First-principles data

1. V [Im-3m], at 10 GPa: PW91 electronic DOS in a window of about ±0.2 eV centered on the Fermi energy 1.699 states/eV per atom, average electron speed at the Fermi level 4.126 10⁵ m/s, intraband plasma frequency ωp (isotropic average) 8.555 eV, directionally averaged resistivity–mean free path product 3.310 10⁻¹⁶ Ω m²; vs measured: V (Im-3m) at ambient pressure: plasma energy = 5.16 eV (Drude fit by eye to infrared optical constants)